Simulation summary

With BEEF-vdW, we obtain for zinc-blende AlSb a V/N of 30.6 A^3/atom. Measurements on AlSb (F-43m) find a volume of 28.86 Å³/atom (diffraction).
With PET-OMat, harmonic, on a structure that the potential relaxed and DFT didn't, we obtain for zinc-blende GaAs (No. 216) a νTO(Γ) of 252 cm⁻¹. Measurements on it find a zone-centre TO phonon of 8.1 THz (zincblende, 300 K).
Calculations on CsB3O5 (No. 19) with PBE0 yield a lattice constant a of 5.999 Å, a length of lattice vector b of 8.471 Å and a cell parameter along the c axis of 9.935 Å. Experiment gives CsB3O5 (P212121) a = 6.213, b = 8.521, c = 9.17 Å (diffraction, on the paper's own axes).
Calculations on CsIO3 (R3m) with r2SCAN+D3 yield a calculated band gap of 3.41 eV. As measured, CsIO3 (R3m) has a band gap of 4.2 eV (powder).
With PBE, we obtain for GaAgTe2 (No. 122) a lattice constant a of 6.409 Å and a cell parameter along the c axis of 12.321 Å. In the lab, it shows a = 6.301, c = 11.96 Å (chalcopyrite, 298 K).
Calculations on Ni2VGa (Fm-3m) with PBE yield a lattice constant a of 5.804 Å. Experiment gives it a = 5.806 Å (diffraction).
With PBE+D3, we obtain for L10 HgPt a ΔHf of -0.01 eV per atom.
With PBE0, we obtain for NiO (Fm-3m) a bulk modulus B of 213 GPa. Experimentally, NiO (Fm-3m) has a bulk modulus of 189 GPa.
Calculations on Fe4LaSb12 (No. 204) with r2SCAN0 yield a lattice constant a of 9.306 Å. When Fe4LaSb12 (Im-3) is measured, a = 9.148 Å (polycrystal, powder X-ray diffraction).
Calculations on NiCr2O4 (Fd-3m) with LDA yield a V/N of 9.4 A^3/atom. When it is measured, the volume is 10.24 Å³/atom (302 K, diffraction).
Calculations on Cr2Ca3Si3O12 (No. 230) with r2SCAN+D3 yield a V/N of 10.7 A^3/atom. Measurements on Cr2Ca3Si3O12 (Ia-3d) find a volume of 10.79 Å³/atom (diffraction).
Calculations on NaCl-type RbBr with optB88-vdW yield a bulk modulus B of 16 GPa. Measurements on RbBr (Fm-3m) find a bulk modulus of 13 GPa (polycrystal, 298 K).
Calculations on Nb2CAs MAX phase (No. 194) with BEEF-vdW yield a lattice constant a of 3.338 Å and a cell parameter along the c axis of 12.014 Å. Experiment gives Nb2CAs (P63/mmc) a = 3.31, c = 11.9 Å (MAX phase).
Calculations on C15 Al2Lu with HSE06 yield a V/N of 19.5 A^3/atom.
Calculations on gupeiite (Fe3Si) with B3LYP yield a V/N of 12.5 A^3/atom. Measurements on it find a volume of 11.34 Å³/atom (diffraction).
With LDA, we obtain for rock-salt NbC a G (polycrystalline average) of 225 GPa, an orientation-averaged Young's modulus of 551 GPa, an isotropic Poisson's ratio of 0.226, a single-crystal elastic constant C11 of 749 GPa, a single-crystal elastic constant C12 of 128 GPa and a single-crystal elastic constant C13 of 128 GPa. When it is measured, the shear modulus is 188 GPa (B1, 300 K), the Young's modulus is 580 GPa, the Poisson's ratio is 0.22 (cubic, 293 K), the C11 is 620 GPa (rock salt, single crystal) and the C12 is 200 GPa (rock salt, single crystal).
Calculations on spinel CdTm2S4 with revTPSS yield a lattice constant a of 11.129 Å. In experiments on it, a = 11.1 Å (spinel).
Calculations on InGdBa2Te5 (No. 36) with LAK (remark: in its own antiferromagnetic order) yield a net magnetic moment μ of 0.00 μB/atom.
Calculations on TbMnO3 (Pnma) (on the r2SCAN+U structure) with r2SCAN+U with independent particles and r2SCAN+U's gap yield an electronic contribution to the dielectric constant of 6.08. In the lab, it shows an electronic permittivity of 5.73 (orthorhombic distorted perovskite, single crystal, along c, infrared reflectivity).
With PBE, we obtain for cattierite (CoS2) a V/N of 13.9 A^3/atom. Experimentally, it has a volume of 14.16 Å³/atom (295 K, diffraction).
With RPBE, we obtain for CrB-type NiPr a ΔHf of -0.29 eV per atom. In experiments on it, the formation enthalpy is -56.19 kJ/mol (powder, high-temperature direct synthesis calorimetry).
Calculations on spinel Co2ZnO4 with r2SCAN+U (remark: without LO-TO splitting) yield a top zone-centre optical mode of 730 cm⁻¹. In experiments on Co2ZnO4 (Fd-3m), the highest zone-centre phonon is 717.8 cm⁻¹ (film, resonance Raman).
With HSE06, we obtain for orthorhombic CuGeO3 (Pmma) (on the r2SCAN+rVV10 structure) (remark: on the structure from r²SCAN+rVV10) an electronic contribution to the dielectric constant of 3.50. Measurements on CuGeO3 (Pmma) find an electronic permittivity of 3 (along y).
With PBEsol, we obtain for monoclinic Cu2GeS3 a ΔHf of -0.36 eV per atom. Measurements on it find a formation enthalpy of -214 kJ/mol (by electromotive force measurements).
With RPBE, we obtain for Si-I a lattice constant a of 5.502 Å. In experiments on it, a = 5.43 Å (diamond, 300 K).
With HSE06, we obtain for L12-ordered Pt3Co a lattice constant a of 3.883 Å. Measurements on it find a = 3.831 Å (Cu3Au (L1_2) type, ordered at 700 C).
With QSGW, we obtain for TlBiTe2 (R-3m) (on the r2SCAN+rVV10 structure) a calculated Eg^dir of 0.80 eV.
Calculations on wurtzite CdSe (P63mc) with vdW-DF-cx (remark: without LO-TO splitting) yield a top zone-centre optical mode of 184 cm⁻¹.
With vdW-DF-cx, we obtain for K2MgC2O6 (No. 166) a bulk modulus B of 58 GPa. As measured, it has a bulk modulus of 57 GPa (single crystal, synchrotron single-crystal XRD in a diamond-anvil cell).
Calculations on 1T-TiSe2 (P-3m1) with AM05 yield a V/N of 22.0 A^3/atom. In the lab, TiSe2 (P-3m1) shows a volume of 21.60 Å³/atom (diffraction).
With PBE, we obtain for LuSi (No. 63) a ΔHf of -0.79 eV per atom.
With HSE06, we obtain for rhodochrosite (MnCO3) (R-3c) a ΔHf of -1.75 eV per atom. In experiments on it, the formation enthalpy is -881.6 kJ/mol (hexagonal, 298 K).